Compound & Symmetry & Theory & Isotropic shear modulus [GPa] & Orientation-averaged Young's modulus [GPa] & Isotropic Poisson's ratio & Elastic tensor component C$_{11}$ [GPa] & Elastic tensor component C$_{12}$ [GPa] & Elastic tensor component C$_{13}$ [GPa] & experiment \\
\hline
huntite-type GdFe$_3$(BO$_3$)$_4$ & - & r2SCAN0 & 64.8 & 175 & 0.350 & 364 & 203 & 119 & - \\
C54 TiSi$_2$ & Fddd & DFT (PBEsol) & 120 & 286 & 0.190 & 336 & 31.6 & 88.5 & shear modulus 116.9 GPa (single crystal, Hill average of Nakamura's measured elastic constants), Young's modulus 260 GPa, Poisson's ratio 0.188 (single crystal, Hill average of Nakamura's measured elastic constants) \\
hexagonal MgB$_2$ & - & vdW-DF3-opt2 & 121 & 285 & 0.184 & 428 & 59.1 & 37.6 & shear modulus 115.6 GPa (polycrystal, 295 K, resonant ultrasound spectroscopy), Young's modulus 272.5 GPa (ceramic, resonant ultrasound spectroscopy), Poisson's ratio 0.181 (ceramic, resonant ultrasound spectroscopy) \\
hexagonal LuMnO$_3$ & P6$_3$cm & RPBE & 70.2 & 181 & 0.292 & 202 & 96.1 & 110 & - \\
spherocobaltite (CoCO$_3$) & - & r2SCAN+U & 61.5 & 160 & 0.301 & 267 & 113 & 83.9 & - \\
Tl$_3$AsSe$_3$ & R3m & BEEF-vdW & 3.88 & 10.4 & 0.345 & 15.6 & 8.0 & 9.3 & C11 33.9 GPa (acoustic velocity) \\
dolomite (CaMg(CO$_3$)$_2$) & - & vdW-DF3-opt2 & 46.9 & 121 & 0.291 & 207 & 70.1 & 61.1 & shear modulus 45 GPa (dolomite, isotropic polycrystalline average), Young's modulus 116.6 GPa (dolomite), Poisson's ratio 0.295 (dolomite), C11 205 GPa (dolomite), C12 71 GPa (dolomite, 298 K), C13 57.4 GPa (ultrasonic) \\
3R-AgGaO$_2$ & - & HSE06+D3 & 47.2 & 129 & 0.371 & 271 & 94.6 & 82.6 & - \\
barium vanadium oxide BaV$_6$O$_{11}$ & P6$_3$/mmc & DFT (PBE) & 90.5 & 234 & 0.292 & 336 & 150 & 116 & - \\
gamma′-Ni$_3$Al & - & r2SCAN0 & 66.9 & 180 & 0.344 & 215 & 180 & 180 & shear modulus 77 GPa (γ', polycrystalline average), Young's modulus 203.1 GPa (L1_2), Poisson's ratio 0.305 (cubic L12, ceramic, 300 K), C11 224 GPa (single crystal), C12 148.6 GPa (cubic L12, single crystal) \\
γ-CuI & - & DFT (PBE) & 15.2 & 40.3 & 0.328 & 50.8 & 33.1 & 33.1 & C11 45.1 GPa (sphalerite), C12 30.7 GPa (sphalerite) \\
rock-salt TiN & - & vdW-DF-cx & 201 & 492 & 0.225 & 646 & 125 & 125 & shear modulus 173 GPa (Brillouin scattering), Young's modulus 350 GPa, Poisson's ratio 0.25, C11 625 GPa (cubic), C12 165 GPa (cubic) \\